Computed values

We ran HSE12s on BaMgCu2P2 (space group P-3m1, #164) and found that its volume is 19 Å³ per atom.
When Li2NaTaS4 (space group P-42m) (+3% biaxial strain in the (001) plane) is calculated with LDA, the volume is 31 Å³ per atom.
When BN (space group F-43m) (+1% uniaxial strain along [001]) is calculated with LDA, the volume is 6 Å³ per atom. Measurements on unstrained BN (F-43m) find a volume of 5.91 Å³/atom (diffraction).
When Mg2AlBiO6 (space group R3, #146) is calculated with PBEsol, the volume is 11 Å³ per atom.